[DFT (PBE)] O₈Ti₃W (space group #12), +2.25% biaxial strain parallel to (010): distance from titanium to the furthest atom in its first coordination sphere = 2.079 Å, strain perpendicular to the (010) plane = -1.458 %
[DFT (PBEsol)] AlNbO₆Sr₂ (space group #123): density = 5.434 g/cm^3, average nearest-neighbour interatomic distance = 2.078 Å, unit-cell edge length a = 3.921 Å, unit-cell parameter c = 7.775 Å, mean bond length between the Nb site and its 6 nearest neighbours = 1.957 Å
[PET-OMat-S (machine-learned potential)] C₃Si₂Sn (space group #8): modulus of rigidity (Hill average) = 130.7 GPa, E_VRH = 312.4 GPa
[PBE+D3(BJ)] AsIn₄PSb₂ (space group #160) (remark: doubtful): density of states N(E) averaged over approximately EF ± 0.2 eV = 0.052 states/eV per atom
[DFT (r2SCAN)] N₃PSi (space group #38): heat of formation = -0.75 eV/atom
[DFT (PBEsol)] GaAlO3 (space group C2/m), on the lattice of InAlO3: calculated VBM–CBM gap = 1.95 eV; vs measured: GaAlO3 (alloy, R-3c): band gap = 6.45 eV (film, XPS energy-loss onset)
[WC] MgCd2Zn2S5 (space group R3m), at 6 GPa: calculated minimum direct band gap = 1.850 eV
[WC] hexagonal close-packed Sn: density of states N(E) averaged over approximately EF ± 0.2 eV = 0.503 states/eV per atom